Sc$_{9}$SbGe$_{6}$ [#1], middle dopant pair by PET-OMat-S (machine-learned potential) -> pair interaction energy (negative = attractive) -0.574 eV
Y$_{3}$Sc$_{2}$In$_{2}$N$_{7}$ [#160], neutral antisite Y on the Sc sublattice (site 2 of 2), relative to the pure elements, supercell of 42 atoms by GGA-PBEsol -> formation energy E$_{f}$ 0.26 eV
RuSe$_{2}$ [#205] by r²SCAN -> lattice parameter a 5.971 Å [experiment: a = 5.93 Å (C2 (pyrite type), diffraction)]
VNICl$_{3}$ [#2], freestanding sheet, 1 ML by HSE06+D3 -> calculated E$_{g}$^dir 2.585 eV
Ta2Mo [P4/nmm] by SevenNet-l3i5 (machine-learned potential) -> cell volume per atom 17.4 A^3/atom
Ru$_{2}$Ir$_{2}$CuAl$_{3}$ [#166], (11-20) surface plane, 4.2-Å-thick slab by HSE -> work function 4.93 eV
L12 Fe$_{3}$Pt [#221], Fe-site Bi, on 1 of 24 sublattice sites by HSE (remark: doubtful: it includes the strain energy of another functional's geometry) -> substitutional energy 0.18 eV
Ga$_{8}$P$_{7}$As [#42], P-site Sb (site 3 of 3), on 1 of 14 sublattice sites by r²SCAN -> lattice parameter a 7.812 Å, lattice parameter b 15.61 Å, length of lattice vector c 11.03 Å, average distance from the dopant site to its 4 nearest neighbors 2.561 Å, per-atom volume change ΔV/V$_{0}$ 2.308 %
Ti$_{2}$VGe$_{2}$ [#127], (101) surface plane, 7.7-Å-thick slab by GGA-PBEsol -> DOS within ~0.2 eV of E$_{F}$ 0.846 states/eV per atom
L12 VCo$_{3}$ by rev-vdW-DF2 -> DOS within ~0.4 eV of E$_{F}$ 1.025 states/eV per atom
Sr$_{2}$LaCu$_{9}$ [#12], neutral missing Cu atom (site 1 of 3), 36-atom simulation cell by HSE -> DOS within ~0.4 eV of E$_{F}$ 0.428 states/eV per atom
Nb$_{4}$Mo [#87], (101) surface plane, 8.8-Å-thick slab by r²SCAN -> γ$_{surf}$ 2.76 J m-2
Hf3S3Se2Te, neutral S-on-Se antisite (site 1 of 2) in a sheet, 27-atom cell, from the pure elements by r²SCAN -> formation energy E$_{f}$ -0.43 eV
Ti$_{4}$AlSiN$_{2}$ [#187], (11-20) surface plane, 7.4-Å-thick slab by HSE -> DOS within ~0.2 eV of E$_{F}$ 0.406 states/eV per atom
Sc$_{6}$SnGeN [#216] by HSE (remark: doubtful: it includes the strain energy of another functional's geometry) -> formation energy per atom -0.85 eV atom⁻¹
Y$_{2}$Co$_{4}$GaGe$_{3}$ [#115] by GGA-PBEsol -> DOS within ~0.4 eV of E$_{F}$ 0.779 states/eV per atom
Ga$_{5}$AsNSb$_{3}$ [#8] by GGA-PBEsol -> formation energy per atom -0.07 eV atom⁻¹
Cd8AlZn15S24 [P3m1] by BEEF-vdW (remark: doubtful: the moment doesn't fit the electron count, so bands are partly filled on this k-mesh) -> maximum local spin moment 0.015 μB
NaNiAsO$_{4}$ [#148], O-site H (3-fold site), on 1 of 24 sublattice sites by GGA-PBEsol -> total spin moment m$_{s}$ of the cell 11 μB, maximum local spin moment 1.566 μB
MgB$_{4}$ [#62], B-site Au (6-fold site), on 1 of 32 sublattice sites by AM05 (remark: doubtful: it includes the strain energy of another functional's geometry) -> substitutional energy 3.76 eV
perovskite LaScO$_{3}$, Sc-site Cd, on 1 of 8 sublattice sites by MACE-MPA-0 (machine-learned potential) -> substitutional energy 6.83 eV
Li$_{2}$Cu$_{2}$TeO$_{6}$ [#12] by BEEF-vdW -> calculated energy of the lowest unoccupied state relative to the highest occupied state 0.859 eV
Mo$_{12}$PtSi$_{3}$ [#47], neutral missing Mo atom (site 4 of 5), 32-atom simulation cell by GGA-PBEsol -> DOS within ~0.4 eV of E$_{F}$ 0.628 states/eV per atom
Y$_{2}$ScAlO$_{6}$ [#14], (010) surface plane, 8.3-Å-thick slab by HSE12 -> VBM depth below vacuum 7.30 eV
Rh$_{2}$Co$_{3}$ [#187] by PET-OMat-S (machine-learned potential) -> B$_{0}$ 203 GPa
2H-TaS$_{2}$, freestanding sheet, 2-layer-thick film by r²SCAN -> work function 6.08 eV [experiment: TaS2 (P63/mmc): work function = 5.6 eV]
Rh$_{6}$Al$_{2}$B [#225], (111) surface plane, 18.0-Å-thick slab by r2SCAN+SOC -> work function 4.88 eV
Sn$_{5}$Ge$_{3}$Si$_{6}$ [#1], neutral antisite Sn on the Si sublattice (next to 2 Ge, 1 Si and 1 Sn), relative to the pure elements, supercell of 28 atoms by PET-MAD-S 1.6 (machine-learned potential) -> formation energy E$_{f}$ -0.02 eV
VOF [#92], (001) surface plane, 7.6-Å-thick slab by HSE -> net spin moment 0.67 μB/atom
Ga$_{4}$AlN$_{2}$P$_{3}$ [#160], Ga-site Ge (site 3 of 4), on 1 of 12 sublattice sites by r²SCAN -> substitutional energy 1.61 eV
BaPt$_{4}$Al$_{4}$ [#87] by optB86b-vdW (remark: doubtful: it includes the strain energy of another functional's geometry) -> formation energy per atom -0.93 eV atom⁻¹
Ta$_{2}$Cr [#139], (001) surface plane, 9.7-Å-thick slab by HSE -> work function 4.21 eV